## CdTiCl6, sheet
PBE results
valence band maximum below the vacuum level: 7.91 eV

## calcite-type ScBO3 (No. 167), (11-20) biaxial strain, ε = +2%
PBE results
reciprocal of the direction-averaged inverse hole effective mass: 1.624 mₑ
E_strain: 6.480 meV per atom
direction-averaged in-plane stress σip (positive for tension): 5.237 GPa

## orthorhombic TaTiWMo intermetallic (No. 59), -1.5% axial strain in the [100] direction
PBEsol results
electronic DOS in a window of about ±0.2 eV centered on the Fermi energy: 0.995 states/eV per atom
E_strain: 2.818 meV per atom
uniaxial normal stress (compression negative): -3.626 GPa

## rhombohedral magnesium nickel oxide (MgNiO2) (No. 166)
mBJ results
calculated Eg: 4.92 eV

## w-BN (P63mc), +3% uniaxial strain along [0001], other dimensions held
PBEsol+D3(BJ) results
reciprocal of the direction-averaged inverse hole effective mass: 0.687 mₑ
E_strain: 15.92 meV per atom
uniaxial normal stress (compression negative): 28.91 GPa

## monoclinic Pt3Cd4 intermetallic (No. 12), (001) biaxial strain, ε = -1.5%
PBE results
mean atomic volume: 20.8 Å³ per atom

## trigonal indium gallium aluminum selenide (InGaAl2Se6) (No. 164), (10-10) biaxial strain, ε = -1.5%
PBE+D3(BJ) results
unit cell dimension c: 18.06 Å
D_calc: 5.089 g/cm3
mean nearest-neighbour (NN) spacing: 2.519 Å
minimum first-shell distance around Al: 2.378 Å
longest center-to-vertex distance in the Al coordination polyhedron: 2.443 Å
out-of-plane strain ε⊥ for the (10-10) orientation: 1.723 %

## orthorhombic In7Ga intermetallic (No. 65)
PBE results
formation enthalpy: 0.01 eV atom⁻¹

## trigonal RhCo4Ni intermetallic (No. 156), at p = 2 GPa
PBEsol results
a-axis length: 2.510 Å
unit cell dimension c: 12.09 Å
D_calc: 10.01 g/cm3
mean nearest-neighbour (NN) spacing: 2.442 Å
minimum first-shell distance around Rh: 2.510 Å
longest center-to-vertex distance in the Rh coordination polyhedron: 2.586 Å

## monoclinic gallium aluminum arsenide (GaAlAs2) (No. 8), -0.8% axial strain in the [100] direction
TPSS results
reciprocal of the direction-averaged inverse hole effective mass: 0.182 mₑ

## trigonal W3ReS2Se6 (No. 156)
LDA results
electronic DOS in a window of about ±0.4 eV centered on the Fermi energy: 0.236 states/eV per atom

## B2 TiRu
PBEsol results
mean atomic volume: 14.1 Å³ per atom
experiment: volume = 14.42 Å³/atom (diffraction)

## hexagonal calcium titanium nitride (CaTiN2) (No. 187)
r²SCAN results
calculated Eg: 0.00 eV

## monoclinic CdSnGe2O7 (No. 5)
GW (G0W0 from PBE) results
calculated Eg: 3.72 eV

## lonsdaleite (C) (No. 194)
LCBOP (force field) results
remark: without LO-TO splitting
top zone-centre optical mode: 1304 cm^-1
experiment: C (diamond, Fd-3m): highest zone-centre phonon = 1332 cm⁻¹ (single crystal, Raman)

## hexagonal Ga2TeSe (No. 186)
PET-MAD-S 1.6+D3(BJ) (machine-learned potential) results
mean atomic volume: 27.3 Å³ per atom

## monoclinic WGeSi2O8 (No. 6)
PET-OMAD-S (machine-learned potential) results
incompressibility: 261 GPa

## antifluorite Mg2C, -1.2% axial strain in the [001] direction
PBEsol results
D_calc: 2.554 g/cm3
mean nearest-neighbour (NN) spacing: 2.339 Å
minimum first-shell distance around C: 2.339 Å
longest center-to-vertex distance in the C coordination polyhedron: 2.339 Å
average strain perpendicular to the loading direction: 0.007 %
experiment: unstrained Mg2C (cubic, Fm-3m): density = 2.503 g/cm³

## tungsten oxide (WO2), isolated sheet
PBE results
EA: 4.97 eV

## trigonal yttrium lutetium oxide (YLuO3) (No. 156)
MACE-MPA-0 (machine-learned potential) results
G_VRH: 49.00 GPa
modulus of elasticity (Hill average): 133.0 GPa
elastic tensor component C11: 263.8 GPa
elastic tensor component C12: 148.3 GPa
elastic tensor component C13: 104.1 GPa
elastic tensor component C33: 191.8 GPa

## monoclinic ruthenium iron telluride (RuFeTe4) (No. 10), +2% axial strain in the [010] direction
HSE06 results
calculated Eg: 1.12 eV

## tetragonal manganese gallium aluminum germanide (Mn2GaAl2Ge) (No. 99), (001) plane strained biaxially by +1.6%, remaining dimensions unchanged
PBE results
mean nearest-neighbour (NN) spacing: 2.583 Å
minimum first-shell distance around Ga: 2.583 Å
longest center-to-vertex distance in the Ga coordination polyhedron: 2.783 Å

## RhCoPt2 (P4/mmm)
PBE results
mean atomic volume: 14.2 Å³ per atom

## hcp Ag
GFN1-xTB (tight binding) results
mean atomic volume: 18.9 Å³ per atom
experiment: volume = 17.81 Å³/atom (diffraction)

## cubic Ni3Fe intermetallic (No. 225)
PBE results
average Fermi velocity: 2.573 10⁵ m/s
highest spin magnetic moment among all atomic sites: 2.788 Bohr magnetons
experiment: Ni3Fe (Cu3Au type (L1_2), Pm-3m): ordered moment = 2.97 μB (for Fe, 298 K, neutron diffraction and magnetization)

## tetragonal Al4P3As (No. 115)
GFN1-xTB (tight binding) results
incompressibility: 70 GPa

## cubic Zn4TeSe3 (No. 215), at p = 2 GPa
PBE results
a-axis length: 5.784 Å
D_calc: 5.374 g/cm3
mean nearest-neighbour (NN) spacing: 2.491 Å
minimum first-shell distance around Te: 2.592 Å
longest center-to-vertex distance in the Te coordination polyhedron: 2.592 Å
dilatation ΔV/V: -3.436 %

## Rh
MACE-MPA-0 (machine-learned potential) results
mean atomic volume: 14.1 Å³ per atom
experiment: volume = 13.75 Å³/atom (diffraction)

## tetragonal barium bismuth tantalum oxide (Ba2BiTaO6) (No. 123), at p = 7.5 GPa
PBEsol results
remark: doubtful
electronic DOS in a window of about ±0.2 eV centered on the Fermi energy: 0.109 states/eV per atom

## trigonal Hg3SeTe2 (No. 156)
PET-OMAD-S+D3(BJ) (machine-learned potential) results
mean atomic volume: 31.5 Å³ per atom

## WMoN2 (P3m1)
LDA results
a-axis length: 2.903 Å
unit cell dimension c: 6.263 Å
D_calc: 11.18 g/cm3
mean nearest-neighbour (NN) spacing: 1.971 Å

## orthorhombic PbCuOS (No. 47)
PBE results
formation enthalpy: -0.32 eV atom⁻¹